DFT results

formula; space group; system; functional; remark; result; measured
tetragonal AgBr₄CuRb; P4₂/mmc, #131; +2% (100) biaxial strain; RPBE; -; "electronic DOS in a window of about ±0.4 eV centered on the Fermi energy 0.311 states/eV per atom; E_strained − E_unstrained 1.835 meV/atom; average in-plane stress (σ_xx + σ_yy)/2 (tensile > 0) 0.403 GPa"; -
delta′-NNb; -; NiAs-type before relaxation; PET-OMAD-S (machine-learned potential); -; volume per atom 10.7 Å^3/atom; volume = 10.55 Å³/atom (diffraction)
cubic CaTiO3; Pm-3m; -1% biaxial strain in the (001) plane; DFT-PBE; -; theoretical VBM–CBM gap 1.92 eV; unstrained CaTiO3 (Pnma): band gap = 3.5 eV (powder)
cubic Laves phase Al₂La; -; -; DFT-PBEsol; -; volume per atom 21.8 Å^3/atom; -
hcp Al; -; -; PW91; doubtful: it includes the strain energy of another functional's geometry; energy relative to fcc 34.11 meV/atom; -
Cd3BN3; P4/mmm; +2% uniaxial strain along [100]; SevenNet-l3i5 (machine-learned potential); -; "E_strained − E_unstrained 1.865 meV/atom; tension-positive uniaxial stress 2.135 GPa"; -
tetragonal Li₂O₆SnW; P4/m, #83; -; LAK; doubtful; hole eff. mass (directional harmonic avg.) 1.671 mₑ; -
2H-Se₂W; P6₃/mmc, #194; +0.8% (0001) biaxial strain; GW (G0W0 from PBE); -; theoretical VBM–CBM gap 1.15 eV; unstrained Se2W (2H, P63/mmc): band gap = 1.2 eV
Sr2AlNbO6; P4/mmm; -2% biaxial strain in the (100) plane; B3LYP; -; theoretical VBM–CBM gap 2.09 eV; -
orthorhombic Hf₃N₄Ti; Cmmm, #65; +2% equibiaxial strain in (100), other strain components zero; DFT-PBE; -; "electronic DOS in a window of about ±0.2 eV centered on the Fermi energy 0.387 states/eV per atom; E_strained − E_unstrained 16.35 meV/atom; average in-plane stress (σ_xx + σ_yy)/2 (tensile > 0) 11.38 GPa"; -
monoclinic N₂ScY; Cm, #8; -; LAK; doubtful: it includes the strain energy of another functional's geometry; formation energy per atom -1.93 eV per atom; -
β-CSi; -; P = 5 GPa; DFT-PBE; -; static k value 10.2; CSi (3C, F-43m) at ambient pressure: static permittivity = 9.7 (298 K)
monoclinic FeS₂Se₂Ti₂; C2/m, #12; P = 10 GPa; DFT-PBEsol; -; volume per atom 14.5 Å^3/atom; -
L12 GeNi₃; Pm-3m, #221; P = 8 GPa; DFT-PBEsol; doubtful; electronic DOS in a window of about ±0.2 eV centered on the Fermi energy 0.457 states/eV per atom; -
HfSnO4; P-4m2; -; DFT-PBE; -; formation energy per atom -2.45 eV per atom; -
tetragonal CaO₂; I4/mmm, #139; -; GW (G0W0 from PBE); -; theoretical VBM–CBM gap 5.54 eV; -
orthorhombic O₆SnSrTi₂; Amm2, #38; -; DFT-r2SCAN; doubtful; hole eff. mass (directional harmonic avg.) 1.572 mₑ; -
S₂W; -; 2D slab; GFN1-xTB (tight binding); without LO-TO splitting; highest Γ-point phonon frequency 450 1/cm; -
monoclinic AlB₇N₈; Cm, #8; P = 2 GPa; PBE+D3(BJ); -; theoretical lowest direct bandgap 1.921 eV; -
hexagonal NbReS₄; P-6m2, #187; -; PBE+D3(BJ); -; electronic DOS in a window of about ±0.2 eV centered on the Fermi energy 0.763 states/eV per atom; -
tetragonal N₈SiZr₅; I-4, #82; -; PET-OMat-S (machine-learned potential); -; formation energy per atom -1.36 eV per atom; -
monoclinic NbO₁₀Ta₂V; Pm, #6; -; DFT-PBE; -; hole eff. mass (directional harmonic avg.) 2.467 mₑ; -
cubic AlNb₄Te₈; F-43m, #216; -; DFT-PBEsol; doubtful; electronic DOS in a window of about ±0.4 eV centered on the Fermi energy 0.539 states/eV per atom; -
orthorhombic AlIn₂N₃; Cmc2₁, #36; P = 20 GPa; DFT-PBE; -; "lattice parameter along the a axis 3.273 Å; b 17.34 Å; c 5.303 Å; ρ_calc 6.593 g/cm^3; ⟨d_NN⟩ 1.969 Å; shortest In nearest-neighbour distance 2.074 Å"; -